Simulation summary

## ThOTe [P4/nmm]
RPBE results
remark: it relaxed far from the starting structure
mean atomic volume: 31.5 Å3/atom
lab value: volume 21.27 Å³/atom (100 K, diffraction)

## Mo₃K₂O₁₀ [#15]
PBE0 results
remark: of the electrons alone, at long wavelengths
optical index n: 1.69
refractive index anisotropy (Δn): 0.0756

## L21 AlZrPd₂
hybrid DFT (HSE06) results
cell length a: 6.426 Å
lab value: a = 6.394 Å (polycrystal, powder X-ray diffraction)

## LuSi [#63]
DFT-PBEsol results
mean atomic volume: 19.4 Å3/atom

## stephanite (Ag₅SbS₄)
HSE06, corrected for spin-orbit coupling results
ΔEf: -0.18 eV per atom

## CaCl2-type CaBr2 [Pnnm]
DFT (r2SCAN) results
ΔEf: -2.31 eV per atom
lab value: formation enthalpy -2.332 eV/atom

## perovskite TiYO₃
hybrid DFT (HSE06) results
remark: the highest polar mode's
ωTO(Γ): 560 cm^-1

## ReSi [P213]
revPBE+D3 results
ΔEf: -0.46 eV per atom
lab value: formation enthalpy -52.7 kJ/mol (298 K)

## Zr5Ge3 [P63/mcm]
OFR2 results
mean atomic volume: 19.6 Å3/atom

## AgInTe2 [I-42d]
rVV10 results
cell length a: 6.591 Å
c: 13.040 Å
lab value: a = 6.42, c = 12.59 Å (chalcopyrite, 298 K)

## SbSeI [#62]
r2SCANh results
remark: the highest of several in any direction
longitudinal optical phonon frequency at the Γ point: 231 cm^-1

## cubic SrF2 [Fm-3m]
DFT (r2SCAN) results
bulk elastic modulus: 75 GPa
lab value: bulk modulus 69.9 GPa

## Bi₂O₂Se [#139], on the r2SCAN structure
G0W0 and the Wannier-Mott model, for the lowest exciton, which may be dark or indirect results
remark: estimated for the indirect exciton, with the direct one at 2.10 eV, and with the binding by the Wannier–Mott model
computed optical energy gap: 1.17 eV

## Bi2MnTe4 [R-3m]
HSE06+D3 results
remark: D3 may have made this false
bulk elastic modulus: 46 GPa

## Ni₂LuB₂C [#139]
r2SCAN, at 300 K with vibrations results
mean atomic volume: 10.5 Å3/atom

## Os₂Si₃ [#60]
OFR2 results
cell length a: 11.174 Å
lattice parameter b: 8.958 Å
c: 5.587 Å
lab value: a = 11.094, b = 8.927, c = 5.551 Å (diffraction, on the paper's own axes)

## wolframite-type WMnO₄
PET-OMat, Reuss's bound at 300 K, on a structure that the potential relaxed and DFT didn't results
bulk elastic modulus: 120 GPa
lab value: bulk modulus 131 GPa (single crystal, high-pressure single-crystal diffraction of Macavei and Schulz)

## rock-salt YbS [Fm-3m]
revTPSS results
mean atomic volume: 20.8 Å3/atom
lab value: volume 22.87 Å³/atom (diffraction)

## TeCl₄ [#15]
SCAN results
ΔEf: -0.77 eV per atom
lab value: formation enthalpy -77.4 kcal/mol (298 K)

## Mn3Sn [P63/mmc]
DFT (LDA) results
C33: 364 GPa
C44: 30.9 GPa
C66: 85.3 GPa
lab value: C33 165.3 GPa (hexagonal kagome, antiferromagnetic, single crystal, 300 K, resonant ultrasound spectroscopy), C44 52 GPa (hexagonal kagome, antiferromagnetic, single crystal, 300 K, resonant ultrasound spectroscopy), C66 50.8 GPa (hexagonal kagome, antiferromagnetic, single crystal, 300 K, resonant ultrasound spectroscopy)

## γ-Ni₃₁Si₁₂
AM05 results
C33: 341 GPa
C44: 65.5 GPa
C66: 81.1 GPa

## Th₃Si₂ [#127]
HSEsol results
cell length a: 7.813 Å
c: 4.111 Å
lab value: a = 7.835, c = 4.154 Å (tetragonal)

## BaZnF4 [Cmc21]
DFT (r2SCAN) results
bulk elastic modulus: 62 GPa

## enargite-type Cu₃PS₄
SCAN results
cell length a: 7.213 Å
lattice parameter b: 6.269 Å
c: 6.019 Å
lab value: a = 7.289, b = 6.334, c = 6.083 Å (single crystal, 296 K, single-crystal XRD, on the paper's own axes)

## KB₆ [#221]
r2SCAN+rVV10 results
ΔEf: -0.08 eV per atom

## SnNiZr half-Heusler
PBE+D3 results
mean atomic volume: 18.8 Å3/atom
lab value: volume 18.91 Å³/atom (diffraction)

## WCaO₄ [#88]
PBE0 results
mean atomic volume: 13.1 Å3/atom
lab value: volume 13.04 Å³/atom (298 K, diffraction)

## xenotime TbPO₄
optB86b-vdW results
cell length a: 6.931 Å
c: 6.066 Å
lab value: a = 6.942, c = 6.064 Å (diffraction)

## In4Se3 [Pnnm]
optB88-vdW results
ΔEf: -0.46 eV per atom

## Ga₂Na₂GeS₆ [#43]
r2SCAN+D3 results
ΔEf: -0.97 eV per atom

## rock-salt MnS
r2SCAN0 results
ΔEf: -1.36 eV per atom
lab value: formation enthalpy -214 kJ/mol (298 K, thermochemical tables)

## Pb₄V₂O₂₁Se₆ [#43]
r2SCAN+D3 results
ΔEf: -1.37 eV per atom